DFT results

crystal, symmetry, case, method, volume per atom [Å³ per atom], experiment
In4N2PSb, Cm, -, DFT (LDA), 21.6, -
Au6PdPt, P4/mmm, +1.2% biaxial strain in the (001) plane, MACE-MPA-0 (machine-learned potential), 17.5, -
WS2, P63/mmc, +3.6% biaxial strain in the (0001) plane, PET-OMat-S+D3(BJ) (machine-learned potential), 18.6, unstrained WS2 (P63/mmc): volume 17.68 Å³/atom (diffraction)
rutile WO2, P42/mnm, -, DFT-PBE, 11.1, WO2 (P21/c): volume 11.09 Å³/atom (diffraction)
GeSSe, P-3m1, -, PBE+D3(BJ), 20.8, -
AlPO4, I-42m, -, PBE+D3(BJ), 12.2, AlPO4 (P3121): volume 12.89 Å³/atom (diffraction)
FeCoNi, Imm2, -, EAM (force field), 11.2, -
NbYBa2O6, Fm-3m, +1.5% biaxial strain in the (110) plane, DFT (r2SCAN), 15.4, unstrained NbYBa2O6 (Fm-3m): volume 14.99 Å³/atom (diffraction)
Cr3Mo, Cmmm, -, SevenNet-l3i5 (machine-learned potential), 12.8, -
B6N5Sb, Cm, -, PBE+D3, 12.8, -
TaYO4, P-4m2, -, optB88-vdW, 11.5, TaYO4 (P2/c): volume 12.22 Å³/atom (diffraction)
Al2GaAs3, P3m1, -, DFT (r2SCAN), 22.8, -
AlCr4S8, F-43m, -, PET-OMat-S (machine-learned potential), 16.2, -
H2TaSbS6, R3, -, PBE+D3(BJ), 17.5, -
Ni13Y3B2, P6/mmm, +1% biaxial strain in the (0001) plane, CHGNet 0.3.0 (machine-learned potential), 12.9, -
In2TeS, R-3m, at 1 GPa, PET-OMAD-S (machine-learned potential), 24.9, -
WC, Cmcm, -, DFT-PBEsol, 11.0, WC (P-6m2): volume 10.38 Å³/atom (diffraction)
Al4Se3S, P3m1, -, PBE+D3(BJ), 23.8, -
GaInScN3, P3m1, -, SCAN, 11.1, -
MoTiN2, P-3m1, +2% uniaxial strain along [1-100], MACE-MPA-0 (machine-learned potential), 10.0, -
SnMg2SiN4, Pc, -, MACE-MPA-0 (machine-learned potential), 12.6, -
NbTiCl6, Fm-3m, at 4 GPa, DFT-PBE, 26.5, -
PbSi3C4, P3m1, -0.75% uniaxial strain along [11-20], AM05, 12.2, -
HfNiGe, F-43m, -, DFT-PBE, 16.9, -